compound, space group, system, method, volume [Å³ per atom], expt.
orthorhombic H4NaRb3, Pmmm, "ordered, space group Pmmm", r²SCAN, 23.8, -
cubic As4Sn3, P-43m, -, PET-OMat-S (machine-learned potential), 29.1, -
tetragonal AlGaN2, I4_1/amd, -, PET-OMat-S (machine-learned potential), 9.1, -
trigonal Ag5O6Pb2, P-31m, uniaxial strain ε = -2.4% along [0001], vdW-DF-C09, 15.2, unstrained Ag5O6Pb2 (P-31m): volume 15.13 Å³/atom (diffraction)
Al5BSb6, P3m1, -, LAK, 28.9, -
triclinic InN4Sc2Y, P1, -, GGA-PBEsol, 12.4, -
trigonal C2Ge2NbSi3, P3m1, under 6 GPa pressure, GFN1-xTB (tight binding), 14.2, -
monoclinic BaH6Hf, C2/m, -, LDA, 9.0, -
monoclinic Al2N4ScY, P2/m, -, SevenNet-0 (machine-learned potential), 10.9, -
orthorhombic AsGa6P5, Pmm2, +0.8% (100) biaxial strain, MACE-MPA-0 (machine-learned potential), 21.5, -
cubic perovskite O3SrTi, -, uniaxial strain ε = -2.4% along [111], GGA-PBEsol, 11.7, unstrained O3SrTi (Pm-3m): volume 11.91 Å³/atom (diffraction)
rhombohedral CdO6Se2Tl2, R-3m, -, GGA-PBE, 18.0, -
orthorhombic HgSeSnTe, Pmm2, -, r²SCAN, 29.2, -
monoclinic HfSi4Ti3, Pm, -2% (001) biaxial strain, SevenNet-0 (machine-learned potential), 15.3, -
wurtzite SeZn, -, -, PET-OMat-S+D3(BJ) (machine-learned potential), 22.7, volume 22.39 Å³/atom (diffraction)
trigonal As2GaY, P3m1, under 4 GPa pressure, PET-MAD-S 1.6 (machine-learned potential), 26.5, -
AlB7P8, Pmm2, -, GFN1-xTB (tight binding), 17.1, -
tetragonal Al2LaLuO6, I-42m, -2.4% (100) biaxial strain, GGA-PBEsol, 10.0, -
monoclinic GeSe8Sn3, P2/m, uniaxial strain ε = +1% along [100], PBE+D3(BJ), 24.8, -
HfTiN, Pmn21, -, r²SCAN, 13.8, -
cubic Mn2O3, Ia-3, uniaxial strain ε = +0.75% along [001], MACE-MPA-0 (machine-learned potential), 11.2, unstrained Mn2O3 (Ia-3): volume 10.44 Å³/atom (diffraction)
cubic BiIn, F-43m, -, PET-OMat-S (machine-learned potential), 40.4, BiIn (P4/nmm): volume 29.88 Å³/atom (diffraction)
Ni3Sn, R-3m, -, PET-OMat-S (machine-learned potential), 14.1, Ni3Sn (Fm-3m): volume 13.37 Å³/atom (diffraction)
alpha-GaPO4, P3121, -1% uniaxial strain along [11-20], PET-OMAD-S (machine-learned potential), 12.9, "unstrained GaPO4 (P3121): volume 12.74 Å³/atom (293 K, diffraction)"
In3ScN4, R3m, -, r²SCAN, 15.3, -
trigonal Ge5Si3, P3m1, +2.4% (0001) biaxial strain, GFN1-xTB (tight binding), 24.2, -
body-centered cubic Au, -, -, r²SCAN, 17.9, Au (Fm-3m): volume 16.96 Å³/atom (diffraction)
NbReSi4, C2/m, +0.8% biaxial strain in the (001) plane, GGA-PBE, 14.0, -
Ga6N5P, Cm, +4.5% uniaxial strain along [010], GGA-PBEsol, 12.9, -
rhombohedral Pd4S5Se3, R3, +0.8% (0001) biaxial strain, GGA-PBEsol, 17.9, -
trigonal Fe4O9Ta2, P-3c1, -1.5% (0001) biaxial strain, GGA-PBE, 11.1, -
tetragonal Ga3InN4, P-4m2, +2.4% (001) biaxial strain, SevenNet-l3i5 (machine-learned potential), 13.0, -